* Heusler Co2FeGe (space group #225): GGA-PBEsol lattice parameter along the a axis 5.651 Å; vs lab value: a = 5.738 Å (Heusler)
* bytízite (Cu3SbSe3): LAK lattice parameter along the a axis 8.127 Å, unit-cell parameter b 10.742 Å, c-axis length 7.233 Å; vs lab value: a = 7.987, b = 10.614, c = 6.837 Å (diffraction, on the paper's own axes)
* Bi3O4Cl (space group #15): vdW-DF2 lattice parameter along the a axis 20.137 Å, unit-cell parameter b 5.886 Å, c-axis length 5.903 Å, lattice angle β 107.31 deg
* chalcopyrite CuGaTe2 (space group #122): r²SCAN+D4 lattice parameter along the a axis 6.005 Å, c-axis length 11.960 Å; vs lab value: a = 6.012 Å (chalcopyrite, 298 K)
* GaF3 (space group #167): r²SCAN lattice parameter along the a axis 4.944 Å, c-axis length 13.133 Å; vs lab value: a = 5.012, c = 12.99 Å (293 K, diffraction)
* L21 Pd2ZrAl: r²SCAN lattice parameter along the a axis 6.432 Å; vs lab value: a = 6.394 Å (polycrystal, powder X-ray diffraction)
* D03-ordered Fe3Al: revPBE lattice parameter along the a axis 5.783 Å; vs lab value: a = 5.792 Å (BiF3 type (D03))
* GdRu2 (space group P63/mmc): HSEsol lattice parameter along the a axis 5.176 Å, c-axis length 8.960 Å; vs lab value: a = 5.276, c = 8.904 Å (MgZn2 type (C14))
* GdPd3 (space group #221): r²SCAN lattice parameter along the a axis 4.115 Å; vs lab value: a = 4.092 Å (cubic AuCu3 type, 300 K, powder X-ray diffraction)
* Cr7C3 (space group #62): AM05 lattice parameter along the a axis 4.433 Å, unit-cell parameter b 6.851 Å, c-axis length 11.922 Å; vs lab value: a = 4.526, b = 7.01, c = 12.142 Å (diffraction, on the paper's own axes)
* LuFe2O4 (space group #166): r²SCAN+D3 (remark: D3 may have made this false) lattice parameter along the a axis 3.412 Å, c-axis length 24.901 Å; vs lab value: a = 3.433 Å ((1,1)-type)
* La3LuSe6 (space group #58): optB88-vdW lattice parameter along the a axis 14.744 Å, unit-cell parameter b 17.756 Å, c-axis length 4.182 Å; vs lab value: a = 14.62, b = 17.574, c = 4.154 Å (193 K, diffraction, on the paper's own axes)